Calculated properties

compound  space group  case  expt.  method  remark  result
tetragonal Fe4NaN4  I4/m, #87  -  -  r2SCAN  -  bulk elastic modulus 107 GPa
orthorhombic OsTc4Re4Ge  Amm2, #38  -  -  r2SCAN  -  ρ 16.19 g/cm3; energy of cohesion 6.74 eV/atom; DOS(EF) 0.631 per eV per atom
monoclinic Ga2MnSrO6  C2/m, #12  -  -  r2SCAN+U  -  enthalpy of formation -2.33 eV/atom
Ca4Y2Mn3Al9  P-3m1  (10-12) surface  -  r2SCAN  -  surface energy σ 1.18 J m⁻²
triclinic IrBi2O5  P1, #1  -  -  r2SCAN+rVV10  -  mean atomic volume 13.6 Å3/atom
tetragonal Th3LiSbO5  P4/nmm, #129  -  -  r2SCAN  -  net magnetic moment μ 0.00 μB/atom
monoclinic In4Mn3Zn2Bi2Te8  C2, #5  -  -  r2SCAN+rVV10  -  maximum local moment m_max 4.37 Bohr magnetons; magnetic polarization J 0.00 T; FM stabilisation energy against the most favourable competing order -33 meV per magnetic atom
tetragonal Hg2Mn4Ba3As4  I4/mmm, #139  -  -  r2SCAN  -  G-modulus 21 GPa; Young's modulus 54 GPa
orthorhombic Ag3ScSb2  Amm2, #38  -  -  r2SCAN+rVV10  -  net magnetic moment μ 0.00 μB/atom
SnV2O5  Pmmn  -  -  r2SCAN+U+rVV10  -  net magnetic moment μ 0.00 μB/atom
Fe6CoRhPt  P-3m1  -  -  r2SCAN  -  enthalpy of formation -0.18 eV/atom
triclinic TiSrO  P-1, #2  -  -  r2SCAN  -  ρ 4.83 g/cm3; ΔE vs. competing phases 73 meV/atom; energy of cohesion 5.04 eV/atom; DOS(EF) 0.32 per eV per atom
tetragonal CO2  P4_2/mnm, #136  -  CO2 (Pa-3): volume 14.82 Å³/atom (150 K, diffraction)  r2SCAN  -  mean atomic volume 14.7 Å3/atom
triclinic SiB2O5  P-1, #2  ISPIN = 1  -  r2SCAN+rVV10  -  ρ 2.35 g/cm3; energy of cohesion 6.65 eV/atom
monoclinic Bi3RhCa3  P2_1/m, #11  -  -  r2SCAN+rVV10  -  mean atomic volume 29.7 Å3/atom
tetragonal FeLiSe2  P4_2/mcm, #132  -  -  r2SCAN+rVV10  -  ρ 4.07 g/cm3; ΔE vs. competing phases 115 meV/atom; energy of cohesion 3.64 eV/atom
cubic Laves phase Ni2La  -  -  -  r2SCAN  -  G-modulus 31 GPa; Young's modulus 85 GPa
monoclinic W2O5I2  C2/c, #15  -  -  r2SCAN  -  electronic dielectric permittivity εel (r2SCAN meta-GGA) 10.04
orthorhombic Al2FeCa  Cmcm, #63  -  -  r2SCAN  -  ρ 3.19 g/cm3; ΔE vs. competing phases 166 meV/atom; energy of cohesion 3.61 eV/atom; DOS(EF) 0.52 per eV per atom
wurtzite LiBr  P63mc  -  LiBr (Fm-3m): volume 20.81 Å³/atom (diffraction)  r2SCAN+rVV10  -  mean atomic volume 24.5 Å3/atom
tetragonal AuCsGeS4  P4_2/mnm, #136  -  -  HSE06  -  theoretical VBM–CBM gap 2.58 eV
PbSnTe2  R-3m  (10-17) surface  -  r2SCAN+rVV10  -  surface energy σ 0.38 J m⁻²
orthorhombic CrMnBaO6  Pmc2_1, #26  -  -  r2SCAN+U  -  mean atomic volume 14.8 Å3/atom
monoclinic Fe8MgCa4O17  C2, #5  -  -  r2SCAN+U  the magnetic order is undecided  maximum local moment m_max 3.98 Bohr magnetons; magnetic polarization J 0.33 T; FM stabilisation energy against the most favourable competing order -86 meV per magnetic atom